Computed values

At the r2SCAN+rVV10 level, a nitrogen-on-oxygen substitution (NO) in Ga2CO (R3m, No. 160) (1/7 substitution) shows a substitution energy of 1.89 eV.
According to PBE, Ge3Si3C2 (P3m1, No. 156) has a N(E) within ~0.4 eV of EF of 0.148 states/eV per atom.
At the r²SCAN level, a carbon-on-nitrogen substitution (CN) in wurtzite AlN (12.5% C-doped) shows a cell parameter a of 3.142 angstrom, a lattice parameter c of 4.983 angstrom, an average nearest-neighbor distance at the 4-coordinate dopant site of 1.955 angstrom and a volume change per atom of 2.284 %.
According to PBEsol, a (001) film of ZrC (about 9 Å thick) has an E_vac − EF of 4.01 eV.
According to r²SCAN, a gallium-on-germanium substitution (GaGe) in Ni2ThGe2 (I4/mmm, No. 139) (+0.75% biaxial strain in the (001) plane (indexed on the ordered cell), 1 in 10) has a N(E) within ~0.4 eV of EF of 0.673 states/eV per atom.
According to optB88-vdW, a neutral vacancy on the selenium sublattice (VSe) (site 1 of 4) in HfSSe (P3m1, No. 156) (36-atom host supercell, chemical potentials taken from the elemental phases) (remark: doubtful: it includes the strain energy of another functional's geometry) has a formation energy of 3.69 eV.
According to PBEsol, Pb2CGe (R3m, No. 160) has an average volume per atom of 25.5 Å³/atom.
At the PET-OMat-S+D3(BJ) (machine-learned potential) level, a carbon-on-nitrogen substitution (CN) (site 4 of 8) in Ge3Si3N8 (Cc, No. 9) (1/16 substitution) shows a substitution energy of 2.82 eV.
At the PBEsol level, a Ce2PAs(11-20) slab (R-3m, No. 166) (slab thickness = 4.1 Å) shows a net magnetic moment μ of 0.47 μ_B/atom.
According to r²SCAN, L12-ordered Au3Ag has a bulk modulus K of 141 GPa.
According to PBE, a HgCd4S5(11-20) slab (R3m, No. 160) (slab thickness = 8.4 Å) has a CBM depth below vacuum of 4.50 eV.
At the PBE+D3(BJ) level, WNbS4 (Cm, No. 8) shows an average volume per atom of 17.8 Å³/atom.
According to HSE06@PBE, the (10-10) surface of CsTlI2 (P-3m1) (9.0 Å film) has a CBM depth below vacuum of 2.33 eV.
According to LDA, the (010) surface of SiO2 (Cc) (4.4 Å film) has a CBM depth below vacuum of 3.29 eV. As measured, SiO2 (amorphous) has an electron affinity of 0.9 eV (298 K).
According to r²SCAN, a tetragonal TiSrO3(100) slab (I4/mcm, No. 140) (slab thickness = 5.6 Å) has an IP of 5.67 eV. Experiment gives TiSrO3 (cubic perovskite, Pm-3m) an ionisation energy of 7.5 eV ((001) face, photoelectron spectroscopy).
According to PBE, a Ge3Si(11-20) slab (P3m1, No. 156) (9.9-Å-thick slab passivated with hydrogen) has a CBM depth below vacuum of 3.38 eV.
According to vdW-DF2, Bi substituting for Ti in Hf3TiS5Se3 (P3m1) (1 in 4) (remark: doubtful) has a total spin magnetic moment of the cell of 0.419 Bohr magnetons and a maximum local spin moment of 0.055 Bohr magnetons.
At the PBEsol level, a K2NiF4-type PbBa2O4(001) slab (slab thickness = 19.9 Å) shows a surface formation energy of 0.60 J/m².
According to PBEsol, GaLiSe2 (Cm, No. 8) has an average volume per atom of 23.1 Å³/atom. Experiment gives GaLiSe2 (Pna21) a volume of 22.98 Å³/atom (diffraction).
According to HSE06@PBE, SnGeO4 (I41md) has a calculated minimum vertical band gap of 2.453 eV.
According to PBE, an AlScSb2(11-20) slab (R3m, No. 160) (slab thickness = 8.9 Å) (remark: doubtful: the cells may differ in a second way, such as a distortion that only some of them made, so their differences needn't come from the stated change) has a surface formation energy of 0.35 J/m².
According to r²SCAN, N substituting for O (next to 1 Ir) in Ba2IrO4 (I4/mmm) (1 in 20) has a substitution energy of 4.18 eV.
According to PBEsol, IrCo2NiAl4 (Pmm2) has a cell parameter a of 2.893 angstrom, a lattice parameter b of 4.085 angstrom and a lattice parameter c of 8.139 angstrom.
According to LDA, neutral magnesium on the gold site (MgAu) in AgAuMg6 (P4/mmm, No. 123) (32-atom host supercell, chemical potentials taken from the elemental phases) (remark: doubtful: it includes the strain energy of another functional's geometry) has a formation energy of 1.69 eV.
According to LDA, a 2D sheet of WS2 (P63/mmc, No. 194) (3 layers thick) has a calculated bandgap energy of 1.07 eV. When WS2 (single layer 1H, P63/mmc) is measured, the band gap is 2.4 eV (monolayer, film).
According to r²SCAN, a phosphorus-on-sulfur substitution (PS) in rock-salt ScS (Fm-3m, No. 225) (1/16 substitution) has a N(E) within ~0.4 eV of EF of 0.506 states/eV per atom.
According to PBEsol, a CuO(101) slab (P42/mmc, No. 131) (slab thickness = 5.0 Å) has an E_vac − EF of 5.66 eV. As measured, CuO (C2/c) has a work function of 5.34 eV (photoelectric threshold of semiconductor, surface possibly not fully clean).
At the PBEsol level, a HgCdSTe(11-20) slab (R3m, No. 160) (slab thickness = 8.7 Å) shows a surface formation energy of 0.17 J/m².
At the r²SCAN level, Zr substituting for Nb in Nb (Im-3m) (1 in 32) shows a substitution energy of 0.36 eV.
At the PBE level, a neutral Si vacancy (next to 3 Co, 4 Ir and 6 Si) in IrCoSi2 (P21) (32-atom cell) shows an avg. 1NN radial relaxation around the defect (+ outward, − inward) of -0.035 angstrom and a greatest distance moved by any host atom of 0.236 angstrom.
According to EAM (force field), NiFe4 (I4/m, No. 87) has an average volume per atom of 11.4 Å³/atom.
At the LDA level, a sheet of alpha-MoCl3 (C2/m) (1 layer) shows a CBM depth below vacuum of 5.28 eV.